Within DFT-r2SCAN, AgCuS in Cmcm (-3.6% (010) biaxial strain) is found to have a ΔE vs. the undeformed cell of 12.61 meV/atom and a mean in-plane stress σ∥ (positive = tensile) of -3.095 GPa. Within PBE0, NaNbO3 in R3m is found to have a calculated bandgap energy of 4.5 eV. In the lab, NaNbO3 (Pbcm) shows a band gap of 3.78 eV (295 K, spectroscopic ellipsometry). ScInN2 in R-3m (+2% biaxial (0001) strain at constant perpendicular cell length) was studied in r2SCANh, where its calculated bandgap energy equals 2.8 eV. Within vdW-DF-cx, elpasolite Rb2NaYF6 is found to have an effective mass of electrons of 0.51 m_e. Within PET-MAD-S 1.6 (machine-learned potential), CsGaTe2 in C2/c (-3% (010) biaxial strain) is found to have a cell volume per atom of 39 Å3/atom. In the lab, unstrained CsGaTe2 (C2/c) shows a volume of 38.40 Å³/atom (diffraction). AlGa2P3 in I-4m2 was studied in DFT-PBEsol, where its cell volume per atom equals 20 Å3/atom. Within DFT-PBEsol, Ag2Ni3Sn2 in C2/m (-2.4% (001) biaxial strain) is found to have a cell volume per atom of 16 Å3/atom. Within DFT-PBEsol, ZrTiN2 in P4/mmm (-1% [001] uniaxial strain) is found to have a unit-cell parameter a of 3.120 Å, a lattice parameter c of 4.351 Å, a crystal density of 6.550 g/cc, an average nearest-neighbor distance of 2.176 Å, a shortest bond length from Ti to its first coordination sphere of 2.176 Å and a d_max from Ti to its first coordination shell of 2.206 Å. Cs2AgInCl6 double perovskite in Fm-3m (at 1 GPa) was studied in revPBE, where its cell volume per atom equals 31 Å3/atom. In the lab, Cs2AgInCl6 (Fm-3m) at ambient pressure shows a volume of 28.68 Å³/atom (213 K, diffraction). Within DFT-PBE, WMoN2 in P-3m1 (-1% (10-10) biaxial strain) is found to have an electronic DOS in a window of about ±0.2 eV centered on the Fermi energy of 0.425 states/eV per atom and an average electron speed at the Fermi level of 7.501 10⁵ m/s. ZrTi2N3 in C2/m (+1.2% biaxial strain in the (010) plane) was studied in DFT-r2SCAN, where its unit-cell parameter a equals 13.67 Å, its unit cell dimension b equals 3.066 Å, its lattice parameter c equals 6.255 Å, its crystal density equals 5.963 g/cc, its average nearest-neighbor distance equals 2.144 Å and its shortest bond length from N to its first coordination sphere equals 2.120 Å. Within rSCAN, ScYN2 in P4/mmm is found to have an orientationally averaged effective hole mass (harmonic average) of 0.356 m_e. Within DFT-r2SCAN, Rb4Mn3O6 in P-1 is found to have a largest local magnetic moment (spin contribution) of 3.530 μB. WMoAl10 in P312 (+2% (0001) biaxial strain) was studied in EAM (force field), where its ΔE vs. the undeformed cell equals 4.454 meV/atom and its mean in-plane stress σ∥ (positive = tensile) equals 1.853 GPa. Within LAK, CdSnO3 in C2/m (-3% biaxial strain in the (001) plane, other dimensions held) is found to have an effective mass of electrons of 0.24 m_e. Within LDA (VWN), Hg2ClI in I4mm (+1% [110] uniaxial strain) is found to have a calculated minimum direct band gap of 2.376 eV. Within DFT (LDA), SrSnF4 in P4/nmm is found to have an orientationally averaged effective hole mass (harmonic average) of 2.171 m_e. CsIn2FeF10 in Pmma was studied in DFT-r2SCAN, where its largest local magnetic moment (spin contribution) equals 4.290 μB. Within DFT-PBE, BaSrRu2O6 in Amm2 is found to have a cell volume per atom of 13 Å3/atom. Within DFT (LDA), In2Ga2P3As in R3m (+3% uniaxial strain along [0001]) is found to have a cell volume per atom of 24 Å3/atom. Within DFT-r2SCAN, IrCu6Al in R-3m (-2% (0001) biaxial strain) is found to have a calculated bandgap energy of 0.0 eV. Within DFT (LDA), Cs2AgYCl6 in Fm-3m is found to have a cell volume per atom of 28 Å3/atom. LaNdO3 in P3m1 (+1.6% (0001) biaxial strain) was studied in PBEsol0, where its largest local magnetic moment (spin contribution) equals 2.819 μB. Pb2TiSnO6 in Pmm2 (-0.75% biaxial strain in the (001) plane) was studied in DFT-PBEsol, where its d_max from Ti to its first coordination shell equals 2.013 Å and its perpendicular strain ε⊥ along the (001) normal equals 1.100 %.